{"compound": "Ca2N2S", "space_group": "C2/c, No. 15", "system": "-0.8% strain applied along the [010] axis", "method": "TASK", "computed band gap [eV]": 0.00}
{"compound": "SrCaZnAs2", "space_group": "Cmc21", "method": "GGA-PBEsol", "transverse speed of sound in a polycrystal [km/s]": 2.589, "elastic Debye temperature [K]": 295.0}
{"compound": "Y3AuAg2", "space_group": "P-3m1", "method": "LDA", "energy of formation [eV per atom]": -0.54}
{"compound": "RhAl3", "space_group": "Pmmn, No. 59", "method": "GGA-PBEsol", "bulk modulus [GPa]": 145}
{"compound": "SnGe3Si6", "space_group": "Imm2", "method": "PET-MAD-S 1.6 (machine-learned potential)", "bulk modulus [GPa]": 76}
{"compound": "Al4PAs2Sb", "space_group": "R3m, No. 160", "system": "+3% strain applied along the [0001] axis", "method": "GFN1-xTB (tight binding)", "volume [Å³ per atom]": 22.7}
{"compound": "Hf2SnPtSe8", "space_group": "P3m1, No. 156", "method": "HISS", "computed smallest direct gap [eV]": 1.974}
{"compound": "BaCaZnTe3", "space_group": "Cmcm, No. 63", "method": "MS-PBEl", "volume [Å³ per atom]": 34.9}
{"compound": "HgInPTe", "space_group": "R3m, No. 160", "system": "in the HgInPSe lattice", "method": "r²SCAN", "computed smallest direct gap [eV]": 0.234}
{"compound": "CdHgZn3Te5", "space_group": "R3m, No. 160", "method": "GGA-PBEsol", "elastic constant C13 [GPa]": 29.15, "elastic constant C33 [GPa]": 85.91, "elastic constant C44 [GPa]": 16.22, "Poisson's ratio (Hill average)": 0.320, "longitudinal speed of sound in a polycrystal [km/s]": 3.359, "transverse speed of sound in a polycrystal [km/s]": 1.729}
{"compound": "MgAuCuSn", "space_group": "F-43m, No. 216", "system": "in the MgNiCuSn lattice", "method": "HSE03", "density of states within about 0.2 eV of the Fermi level [states/eV per atom]": 0.185, "mean Fermi velocity [10⁵ m/s]": 10.82}
{"compound": "soda niter (NaNO3)", "method": "HSE", "lattice constant a [Å]": 5.105, "lattice constant c [Å]": 16.83, "density [g/cm³]": 2.230, "mean distance to the nearest neighbour [Å]": 1.482, "mean distance from Na to its 6 nearest neighbours [Å]": 2.416, "lab value": "a = 5.072, c = 16.834 Å (diffraction), density 2.26 g/cm³ (293 to 298 K)"}
{"compound": "Ga3Ge", "space_group": "Fm-3m, No. 225", "method": "HSE03", "bulk modulus [GPa]": 59}
{"compound": "InAlPAs", "space_group": "Pmm2, No. 25", "system": "(010)-plane biaxial strain: -2.4%", "method": "r²SCAN", "energy relative to the unstrained cell [meV/atom]": 12.98, "mean in-plane stress, positive in tension [GPa]": -3.613}
{"compound": "BaCdSn", "space_group": "P63mc, No. 186", "method": "vdW-DF-cx", "density of states within about 0.2 eV of the Fermi level [states/eV per atom]": 0.073}
{"compound": "B6PAs3Sb2", "space_group": "P3m1, No. 156", "method": "r²SCAN", "volume [Å³ per atom]": 14.8}